DFT results

At the PBEsol level, Hg4SeTe3 [P-4m2] shows a shear modulus (Hill average) of 13.82 GPa, a Young's modulus (Hill average) of 37.53 GPa, an elastic constant C11 of 67.84 GPa, an elastic constant C12 of 26.15 GPa, an elastic constant C13 of 38.63 GPa and an elastic constant C33 of 53.44 GPa.
At the PET-OMAD-S (machine-learned potential) level, LiIr [P-6m2] shows a shear modulus (Hill average) of 62.79 GPa, a Young's modulus (Hill average) of 165.1 GPa, an elastic constant C11 of 379.4 GPa, an elastic constant C12 of 203.3 GPa, an elastic constant C13 of 26.45 GPa and an elastic constant C33 of 205.7 GPa.
At the PBEsol level, rocksalt RbI [Fm-3m] shows a shear modulus (Hill average) of 5.27 GPa, a Young's modulus (Hill average) of 13.65 GPa, an elastic constant C11 of 27.28 GPa, an elastic constant C12 of 2.92 GPa and an elastic constant C44 of 2.77 GPa. As measured, it has a shear modulus of 5 GPa, a Young's modulus of 13 GPa (polycrystal, 298 K), a C11 of 25.6 GPa (single crystal, 298 K, adiabatic), a C12 of 3.776 GPa (300 K) and a C44 of 2.9 GPa (single crystal, 298 K, adiabatic).
According to PET-OMat-S (machine-learned potential), VCd3 [I4/mmm] (remark: doubtful: it relaxed to a cell whose proportions differ from the given one's by over 8%) has a shear modulus (Hill average) of 16.67 GPa, a Young's modulus (Hill average) of 45.79 GPa, an elastic constant C11 of 83.11 GPa, an elastic constant C12 of 47.98 GPa, an elastic constant C13 of 57.60 GPa and an elastic constant C33 of 59.67 GPa.
According to PBEsol, zincblende ZnSe (+1% equibiaxial strain in (001)) has a shear modulus (Hill average) of 28.66 GPa, a Young's modulus (Hill average) of 74.73 GPa, an energy relative to the unstrained cell of 0.781 meV/atom, a mean in-plane stress, positive in tension of 0.712 GPa and a Poisson's ratio (Hill average) of 0.304. As measured, unstrained ZnSe (F-43m) has a shear modulus of 28.5 GPa (polycrystal) and a Young's modulus of 70.97 GPa. As measured, unstrained ZnSe (sphalerite, F-43m) has a Poisson's ratio of 0.28 (CVD material).
At the PET-OMAD-S (machine-learned potential) level, tetragonal Ga2PSb [I-42d] shows a shear modulus (Hill average) of 37.13 GPa, a Young's modulus (Hill average) of 93.16 GPa, an elastic constant C11 of 97.36 GPa, an elastic constant C12 of 44.77 GPa, an elastic constant C13 of 47.41 GPa and an elastic constant C33 of 95.27 GPa.
At the PET-OMAD-S (machine-learned potential) level, orthorhombic Pt2TeS [Fmmm] shows a shear modulus (Hill average) of 19.17 GPa, a Young's modulus (Hill average) of 53.96 GPa, a highest zone-centre vibration of the computed cell of 337.7 cm⁻¹, a Poisson's ratio (Hill average) of 0.408, a longitudinal speed of sound in a polycrystal of 3.453 km/s and a transverse speed of sound in a polycrystal of 1.363 km/s.
At the PET-OMAD-S (machine-learned potential) level, tetragonal rutile SnO2 shows a shear modulus (Hill average) of 61.72 GPa, a Young's modulus (Hill average) of 166.4 GPa, an elastic constant C11 of 194.2 GPa, an elastic constant C12 of 178.5 GPa, an elastic constant C13 of 136.5 GPa and an elastic constant C33 of 387.4 GPa. Experiment gives it a shear modulus of 101.67 GPa (rutile, 298 K, Hill average from single-crystal constants, ultrasonic pulse), a Young's modulus of 236 GPa (298 K), a C11 of 261.7 GPa (cassiterite (rutile structure), 298 K), a C12 of 177 GPa (single crystal, ultrasonic pulse superposition), a C13 of 155.5 GPa (single crystal) and a C33 of 449.6 GPa (cassiterite (rutile structure), 298 K).